With r²SCAN, we obtain for TaNbGe4 (F222) an electronic DOS in a window of about ±0.2 eV centered on the Fermi energy of 0.312 states/eV per atom.

With revTPSS, we obtain for WMoN2 (Pmm2) an electronic DOS in a window of about ±0.2 eV centered on the Fermi energy of 0.520 states/eV per atom and an average v_F of 5.554 10⁵ m/s.

With PBEsol, we obtain for bismuth monotelluride (Fm-3m) (remark: doubtful) an electronic DOS in a window of about ±0.2 eV centered on the Fermi energy of 0.812 states/eV per atom and an average v_F of 11.72 10⁵ m/s.

Calculations on ruthenium aluminide (P-6m2) with LDA yield an electronic DOS in a window of about ±0.2 eV centered on the Fermi energy of 0.535 states/eV per atom and an average v_F of 6.131 10⁵ m/s.

With r²SCAN, we obtain for 1T-tungsten disulfide an electronic DOS in a window of about ±0.2 eV centered on the Fermi energy of 0.376 states/eV per atom and an average v_F of 4.547 10⁵ m/s.

Calculations on Na3Hg (Fm-3m) with rVV10 yield an electronic DOS in a window of about ±0.2 eV centered on the Fermi energy of 0.409 states/eV per atom and an average v_F of 8.099 10⁵ m/s.

With PBE, we obtain for Na4PNF2 (P3m1) an electronic DOS in a window of about ±0.2 eV centered on the Fermi energy of 0.192 states/eV per atom.

With RPBE, we obtain for corundum V2O3 (R-3c) (remark: doubtful) an electronic DOS in a window of about ±0.2 eV centered on the Fermi energy of 0.261 states/eV per atom and an electron spin polarization in an energy window around E_F of 34.37 %.

Calculations on Bi2TiAlO6 (R3) with r²SCAN yield an electronic DOS in a window of about ±0.2 eV centered on the Fermi energy of 0.275 states/eV per atom.

With AM05, we obtain for NbW2Mo (P2/m) (under biaxial strain of -1% in the (001) plane) an electronic DOS in a window of about ±0.2 eV centered on the Fermi energy of 0.410 states/eV per atom, an average v_F of 7.889 10⁵ m/s, an E_strain of 4.640 meV atom⁻¹ and a half-trace of the in-plane stress tensor (compression negative) of -4.770 GPa.

Calculations on bismuth dioxide (P4_2/mnm) (+3.6% uniaxial deformation along [001]) with WC yield an electronic DOS in a window of about ±0.2 eV centered on the Fermi energy of 0.369 states/eV per atom.

Calculations on BaCoSO (Cmcm) with WC yield an electronic DOS in a window of about ±0.2 eV centered on the Fermi energy of 0.556 states/eV per atom, an electron spin polarization in an energy window around E_F of -83.40 % and a maximum local spin moment of 2.377 Bohr magnetons. Experimentally, it has an ordered moment of 3.017 μB (orthorhombic, BaZnSO type, single crystal, for Co, 100 K, neutron Laue diffraction refinement).

Calculations on RuCoNiSi6 (P3m1) with PBE yield an electronic DOS in a window of about ±0.2 eV centered on the Fermi energy of 0.385 states/eV per atom.

With PBEsol, we obtain for Pb2In (I4/mmm) an electronic DOS in a window of about ±0.2 eV centered on the Fermi energy of 0.534 states/eV per atom and an average v_F of 11.89 10⁵ m/s.

Calculations on MoRh (Cmmm) (same cell size and shape as MoAg) with r²SCAN yield an electronic DOS in a window of about ±0.2 eV centered on the Fermi energy of 1.441 states/eV per atom and an average v_F of 3.912 10⁵ m/s.

With RPBE, we obtain for lutetium nickel borocarbide (I4/mmm) an electronic DOS in a window of about ±0.2 eV centered on the Fermi energy of 0.516 states/eV per atom.